* ordered Al0.75In0.25Te (I-42m): MS0 cell volume per atom 28.1 A^3/atom
* Sn3ZnO4 (Amm2), -2% biaxial strain in the (001) plane: rVV10 cell volume per atom 18.0 A^3/atom
* SrCaBi2O6 (R3), -2.25% biaxial strain in the (10-10) plane: PET-MAD-S 1.6 (machine-learned potential) cell volume per atom 14.8 A^3/atom
* Ag2ScGaSSe3 (P1): HSE06 cell volume per atom 25.6 A^3/atom
* MgLaNO (P4/mmm): r²SCAN cell volume per atom 15.3 A^3/atom
* ordered Cd0.125Zn0.875Se0.25Te0.75 (Pmm2): MACE-MPA-0 (machine-learned potential) cell volume per atom 29.1 A^3/atom
* VWAuPt (Pmmm): HSE12s cell volume per atom 14.9 A^3/atom
* NaZn2AlTe4 (I-42m): optPBE-vdW cell volume per atom 32.4 A^3/atom
* Ta2Al (I4/mmm): PET-MAD-S 1.6 (machine-learned potential) cell volume per atom 17.4 A^3/atom
* CaSe (R3m): PET-MAD-S 1.6 (machine-learned potential) cell volume per atom 26.5 A^3/atom
* ordered Sc0.5In0.5N (P4/nmm): r²SCAN cell volume per atom 12.1 A^3/atom
* cubic NO2 (Im-3): r²SCAN+D3(BJ) (remark: doubtful) cell volume per atom 12.7 A^3/atom [experimental value: volume 12.94 Å³/atom (100 K, diffraction)]
* VMoIrCu (Pmmm): PET-OMat-S (machine-learned potential) cell volume per atom 13.8 A^3/atom
* TaZr2Mo5 (I4/mmm): PET-OMAD-S (machine-learned potential) cell volume per atom 16.8 A^3/atom
* Sn2TiSe6 (C2/m): r²SCAN+rVV10 cell volume per atom 25.2 A^3/atom
* ordered Rb0.5K0.5SnSb (P4mm): PBEsol cell volume per atom 37.8 A^3/atom
* CaAl2S4 (P-42m): r²SCAN cell volume per atom 24.9 A^3/atom
* CdSiN2 (I-42d), at 20 GPa: r²SCAN+D3(BJ)-ATM cell volume per atom 10.7 A^3/atom
* Be2Hg2ZnS5 (I-4m2), uniaxial strain ε = -1.2% along [110]: PBEsol cell volume per atom 19.1 A^3/atom
* SrZnP (C2/m): HSE06 cell volume per atom 23.9 A^3/atom
* GeSi5C2 (Pmm2): r²SCAN cell volume per atom 14.9 A^3/atom
* Pt3Au (P4/mmm): r²SCAN+rVV10 cell volume per atom 15.6 A^3/atom
* SrIrCuZn (R3m), uniaxial strain ε = -0.5% along [1-100]: PBEsol cell volume per atom 20.7 A^3/atom
* FeF4 (Cmmm): rVV10 (remark: not the ground state) cell volume per atom 12.7 A^3/atom
* TaV3In2C2 (P3m1): MS0 cell volume per atom 13.8 A^3/atom
* ordered Ga0.5Al0.5As0.75P0.25 (Fmm2): GFN1-xTB (tight binding) cell volume per atom 22.5 A^3/atom
* CoPdSi (P4/nmm): PET-OMat-S (machine-learned potential) cell volume per atom 12.9 A^3/atom
* ReIr5 (Cmmm), +1.5% biaxial strain in the (001) plane: HSEsol cell volume per atom 14.1 A^3/atom
* MgInAlTe4 (I-4): r²SCAN+SOC cell volume per atom 34.3 A^3/atom
* Ta3Se (Pm-3n): HSE06 cell volume per atom 17.1 A^3/atom
* InCrO2 (R-3m): HSE06 cell volume per atom 12.6 A^3/atom
* LaAg3Zn2 (P6/mmm): HSEsol cell volume per atom 19.6 A^3/atom